{"formula": "orthorhombic Sr2Al2O5", "sg": "Ima2", "xc": "HSE06, of the electrons alone, at long wavelengths", "birefringence": 0.017, "index of refraction (n)": 1.785}
{"formula": "tetragonal Ba4BiAsO", "sg": "I4mm", "xc": "HSE06", "calculated minimum direct band gap [eV]": 1.12}
{"formula": "tetragonal Ti2MoPd", "sg": "P4/mmm", "xc": "r²SCAN", "density [g cm⁻³]": 7.92, "energy relative to competing phases [meV atom⁻¹]": -49, "atomization energy per atom [eV atom⁻¹]": 5.20, "electronic density of states at the Fermi level N(EF) [per eV per atom]": 0.61}
{"formula": "cubic ZrPtSn", "sg": "F-43m", "case": "temperature: 300, mass of: Pt, mass: 105.0", "xc": "Boltzmann equation in r²SCAN, with Pt's mass set to 105", "wave-like tunneling fraction of the lattice thermal conductivity at 300 K from the Boltzmann transport equation in r2SCAN with the mass of one element altered [%]": 0.38, "r2SCAN BTE 4ph share of heat-carrying phonon scattering at T = 300 K with mass substitution on one element [%]": 4.8, "Λ50 at 300 K (phonon BTE, r2SCAN, mass of one element changed) [nm]": 64.9, "r2SCAN phonon thermal conductivity in the a direction at 300 K from Boltzmann transport theory with one element's mass artificially altered [W/(m K)]": 18.25, "κL along b at 300 K (r2SCAN, phonon BTE, modified mass for one element) [W/(m K)]": 18.25, "lattice thermal conductivity along the c axis at 300 K (BTE, r2SCAN, one element's mass modified) [W/(m K)]": 18.25}
{"formula": "tetragonal Hf2Pd", "sg": "I4/mmm", "xc": "r²SCAN", "formation energy [eV atom⁻¹]": -0.51}
{"formula": "orthorhombic Cs5BiO", "sg": "Immm", "xc": "HSE06+D3", "calculated minimum direct band gap [eV]": 0.84, "calculated band-gap energy (incl. SOC) [eV]": 0.54, "density [g cm⁻³]": 5.19, "energy relative to competing phases [meV atom⁻¹]": 8}
{"formula": "tetragonal ordered GaAs0.5P0.5", "sg": "P-4m2", "case": "(001)-oriented surface", "xc": "r²SCAN", "E_surf [J m-2]": 1.01}
{"formula": "orthorhombic Nb2Cr2C3", "sg": "Cmcm", "case": "(001)-oriented surface", "xc": "r²SCAN", "electron work function [eV]": 3.79}
{"formula": "FeCo", "sg": "Fd-3m", "case": "(100) surface", "xc": "r²SCAN", "E_surf [J m-2]": 2.75}
{"formula": "orthorhombic LaGeBi", "sg": "Cmcm", "xc": "r²SCAN, harmonic", "r2SCAN-calculated lowest optical vibrational frequency at Γ (minus sign for imaginary modes) [cm-1]": 51, "highest zone-centre mode frequency from r²SCAN, neglecting LO–TO splitting [cm-1]": 184, "lowest wavenumber of the cell-doubling phonons calculated with r2SCAN (negative if imaginary) [cm-1]": 32, "r²SCAN minimum phonon frequency (negative if imaginary, otherwise set to 0) [cm-1]": 0, "phonon cutoff frequency from r2SCAN [cm-1]": 185, "r²SCAN mean phonon frequency [cm-1]": 104}
{"formula": "orthorhombic MgCd2Se3", "sg": "Imm2", "xc": "AMSET without the carriers' screening of phonons (r²SCAN's bands fitted to HSE06's, with spin-orbit coupling)", "AMSET-calculated electron mobility μe at 900 K [cm²/(V s)]": 56, "n-type PF_max at 900 K calculated with AMSET [μW/(cm K²)]": 4.2, "AMSET thermopower at n = 10¹⁹ cm⁻³ and T = 900 K [μV/K]": -217, "peak dimensionless figure of merit for electron carriers at 900 K with an assumed phonon thermal conductivity κph": 0.30, "AMSET-calculated n-type mobility at 900 K along the axis with the second-highest mobility [cm²/(V s)]": 55, "polar optical phonon scattering rate of electrons in the pure crystal at 900 K [per ps]": 165.4}
{"formula": "orthorhombic ZrSnTe4", "sg": "Cmc2_1", "xc": "vdW-DF3-opt2", "magnetic moment per atom [μB/atom]": 0.00}
{"formula": "orthorhombic BaNb8O14", "sg": "Pbam", "xc": "r²SCAN", "lattice thermal conductivity along the a axis at 300 K from the Boltzmann transport equation with r2SCAN [W/(m K)]": 5.38, "lattice thermal conductivity along the b axis at 300 K (BTE, r2SCAN) [W/(m K)]": 6.29, "c-axis κ_lat at 300 K from first-principles Boltzmann transport (r²SCAN) [W/(m K)]": 7.88, "MFP below which phonons contribute 50% of κ_lat at 300 K (r²SCAN, BTE) [nm]": 68.2, "mean κ_lat at 300 K with no phonon–isotope scattering (r2SCAN phonon BTE) [W/(m K)]": 6.59, "Γ_4ph/Γ_total of heat-carrying phonons at 300 K (r2SCAN, BTE) [%]": 3.1}
{"formula": "trigonal ordered Ba0.5Ca0.5Ga2O4", "sg": "P-31m", "experimental value": "Ba0.5Ca0.5Ga2O4 (Imm2): volume = 14.01 Å³/atom (293 K, diffraction)", "xc": "HSEsol", "mean atomic volume [Å³ per atom]": 13.4}
{"formula": "rhombohedral Sr2Zr7O16", "sg": "R-3", "xc": "HSE06", "phonon thermal conductivity in the direction of highest conductivity at 300 K from HSE06 Boltzmann transport calculations [W/(m K)]": 6.40}
{"formula": "BaCd2O3", "sg": "Immm", "xc": "r²SCAN", "calculated VBM–CBM gap [eV]": 0.75}